Computed values

## Ga5Co6Fe in Cmmm, #65
PBEsol results
volume per atom: 11.4 Å3/atom

## SnBi2As in C2/m
PBEsol results
volume per atom: 28.4 Å3/atom

## chromium phosphide (CrP) in I4_1md, #109
PBEsol results
volume per atom: 11.9 Å3/atom
observed: CrP (Pnma): volume = 12.47 Å³/atom (diffraction)

## Zn3SSeTe in Imm2, #44
MACE-MPA-0 (machine-learned potential) results
volume per atom: 24.4 Å3/atom

## Mo8WTa2 in C2/m, #12
r2SCAN results
volume per atom: 16.0 Å3/atom

## Sn4AgAuCo2 in C2/m, #12
r2SCAN results
volume per atom: 19.4 Å3/atom

## Sn2NiAuPd in P3m1, #156
PBEsol results
volume per atom: 18.1 Å3/atom

## Cu2Co4Nb3Ta3 in I4/mmm, #139
r2SCAN results
volume per atom: 14.2 Å3/atom

## RhSrO6At in P312, #149
r2SCAN results
volume per atom: 14.8 Å3/atom

## Sc4Y4As4BiSb3 in R3m, #160
r2SCAN results
volume per atom: 25.2 Å3/atom

## Cs3F2Cl in P-3m1, #164
r²SCAN+D4 results
volume per atom: 31.2 Å3/atom

## Ta2CoIrGe2 in Pmc21
PET-OMat-S (machine-learned potential) results
volume per atom: 15.0 Å3/atom